DFT results

DFT-r2SCAN gives HfTiMo (Imma) a mass density of 9.85 g/cm³, a cohesive energy of 5.62 eV/atom and a DOS at E$_{F}$ of 1.326 per eV per atom.

r2SCAN+rVV10 gives SrAu$_{2}$SiSe$_{4}$ (I222) a net magnetization of 0.00 μ_B/atom.

DFT-r2SCAN predicts that ZrTiN$_{2}$ (R$\bar{3}$m) has a mass density of 6.43 g/cm³, a cohesive energy of 6.87 eV/atom and a DOS at E$_{F}$ of 0.40 per eV per atom.

r2SCAN+rVV10 gives PtTe (R3m) a net magnetization of 0.00 μ_B/atom.

DFT-HSE06 gives Li3WO3N (I-43m) a calculated band gap E$_{g}$ of 3.05 eV.

G0W0 from r2SCAN gives LiGe$_{2}$As$_{3}$ (Cc) (start: r²SCAN) a G0W0-corrected r2SCAN minimum direct band gap of 1.10 eV and an energy of the minimum direct gap above E$_{g}$ in r²SCAN-based G₀W₀ of 0.23 eV.

DFT-HSE06 gives CeNbO$_{4}$ (cerium niobate) (C2/c) a calculated direct gap E$_{g}$^dir of 2.91 eV. In experiments on CeNbO4 (C2/c), the band gap is 3.25 eV (monoclinic fergusonite, powder, 300 K, diffuse reflectance).

HSE06+D3 gives Cd$_{2}$SBr$_{2}$ (R$\bar{3}$m) a mean atomic volume of 24.3 Å³ per atom.

r2SCAN+rVV10 gives YZnSbTe (R3m) a calculated band gap E$_{g}$ of 0.06 eV.

r2SCAN+rVV10 gives NdIr4B4 (P42/n) a mean atomic volume of 12.8 Å³ per atom. As measured, NdIr4B4 (P42/n) has a volume of 12.81 Å³/atom (diffraction).

DFT-HSE06 gives CaB$_{3}$C$_{2}$N (Amm2) a calculated band gap E$_{g}$ of 1.19 eV.

DFT-r2SCAN gives SrLaCd$_{2}$Ge$_{2}$ (P$\bar{3}$m1) a minimum plasma frequency over all directions of 1.42 eV, a largest principal value of the plasma frequency tensor of 2.72 eV, a root mean square Fermi velocity of 3.76 10⁵ m/s, a resistivity–MFP product of 34.8 10⁻¹⁶ Ω m², a resistivity × electron MFP, best axis of 27.4 10⁻¹⁶ Ω m² and a worst-axis ρλ product of 76.4 10⁻¹⁶ Ω m².

HSE06+D3 predicts that Ga(NH$_{2}$)F$_{2}$ (C2/m) has a net magnetization of 0.00 μ_B/atom.

GW (G0W0 from HSE06) gives antifluorite Mg2Sn (Fm-3m) (start: HSE06) a calculated band gap E$_{g}$ of 0.48 eV. As measured, it has a band gap of 0.33 eV (C1).

DFT-r2SCAN gives NaMg2CdIn2 (P4/mmm) a mean atomic volume of 23.2 Å³ per atom.

DFT-r2SCAN gives Sc3Al2C2O2N (R-3m) an ε(0) of 25.1.

DFT-PBEsol predicts that Nb$_{3}$AuB$_{4}$ (P$\bar{6}$m2) has a logarithmic average phonon frequency ω$_{log}$ of 21.5 meV, a London penetration depth λ$_{L}$ in the clean limit of 51 nm, an intrinsic coherence length ξ$_{0}$ of 109 nm, a superconducting gap variation over the Fermi surface of 55 % and a twice the first moment of the Eliashberg function α²F(ω) of 847 meV².

DFT-r2SCAN predicts that Ca2MnZnSb2F2 (R3m) has a formation enthalpy of -1.86 eV/atom.

r2SCAN+rVV10 gives Sr2Sn (Pnma) a net magnetization of 0.00 μ_B/atom.

r2SCAN+rVV10 predicts that NiTe (nickel(II) telluride) (F$\bar{4}$3m) has a mass density of 6.89 g/cm³, a formation energy ΔE$_{cp}$ relative to the most competing phases of 159 meV per atom, a cohesive energy of 3.76 eV/atom and a DOS at E$_{F}$ of 0.88 per eV per atom. When NiTe (NiAs type, P63/mmc) is measured, the density is 8.37 g/cm³ (X-ray density, X-ray powder diffraction). When NiTe (P63/mmc) is measured, the cohesive energy is 660 kJ/mol (heats of formation).

DFT-r2SCAN predicts that LiPtAg (F$\bar{4}$3m) has a mass density of 9.00 g/cm³, a cohesive energy of 3.27 eV/atom and a DOS at E$_{F}$ of 0.227 per eV per atom.

DFT-r2SCAN predicts that Ba$_{4}$Ti$_{3}$O$_{10}$ (Fmm2) has a mean atomic volume of 14.0 Å³ per atom.

DD-r2SCANH with spin-orbit coupling predicts that WSi$_{2}$N$_{4}$ (P6$_{3}$/mmc) has a bandgap difference (lowest direct − fundamental, DD-r2SCANH) of 0.17 eV.

PBEsol with the coupling to phonons, with spin-orbit coupling predicts that ThBi (Fm$\bar{3}$m) has a Sommerfeld constant γ calculated with spin-orbit interaction of 5.59 mJ/(mol K²).